Calculated properties

## BaMgSbF (space group P4/nmm, No. 129)
HSE06 results
calculated bandgap: 1.76 eV

## K₂UTe₃ (space group C2/m, No. 12)
r2SCAN+rVV10 results
formation energy per atom: -1.23 eV per atom

## Cs₂GeIF₅ (space group P2, No. 3)
r2SCANh results
formation energy per atom: -2.62 eV per atom

## LaCoO3 (space group P-1)
r2SCAN+U results
crystal density: 7.11 g/cc
energy relative to competing phases: -29 meV atom⁻¹
experiment: LaCoO3 (R-3c): density 7280 kg/m³ (298 K, theoretical density from lattice constants)

## Eu(PF6)F (space group R3)
r2SCAN+rVV10 results
remark: the magnetic order is undecided
magnetic moment: 0.78 μB/atom

## alpha-NaFeO2 (space group R-3m)
r2SCAN+U+rVV10 results
maximum magnetic moment on an individual atom: 4.02 Bohr magnetons
saturation magnetic polarisation Js: 0.00 T
magnetic energy difference ΔE = E_other − EFM (lowest-energy other order): -1 meV per magnetic atom
experiment: saturation moment per atom 1.25 μB (in a saturating field, pulsed-field magnetization to 25 T); NaFeO2 (β, Pna21): ordered moment 4.2 μB (for Fe, 290 K)

## LuHfSbO₆ (space group P312, No. 149)
HSE06 results
calculated bandgap: 5.08 eV

## K₃VO₄ (space group Fmm2, No. 42), no spin
r2SCAN results
formation energy per atom: -2.33 eV per atom

## LiClO₄ (space group I-4, No. 82)
r2SCAN results
magnetic moment: 0.00 μB/atom

## Ra2BaPoO6 (space group Fm-3m)
HSE06 results
magnetic moment: 0.00 μB/atom

## Li₂SiO₃ (space group C2/m, No. 12)
r2SCAN results
crystal density: 3.33 g/cc
energy relative to competing phases: 74 meV atom⁻¹
cohesive energy (E_coh): 5.38 eV per atom
experiment: Li2SiO3 (Cmc21): density 2.52 g/cm³ (298 K)

## Zr2CAs (space group P63/mmc)
r2SCAN results
volume: 16.5 Å³ per atom

## CaCu₃Fe₄O₁₂ (space group Im-3, No. 204)
r2SCAN results
volume: 9.5 Å³ per atom

## NaCuZr2S5 (space group C2/m)
r2SCAN+rVV10 results
crystal density: 3.82 g/cc
energy relative to competing phases: 20 meV atom⁻¹
cohesive energy (E_coh): 5.15 eV per atom

## Tl₃ScO₃ (space group P2₁/m, No. 11)
r2SCAN+rVV10 results
formation energy per atom: -1.82 eV per atom

## matlockite-type BiOBr
PBE results
magnetic moment: 0.00 μB/atom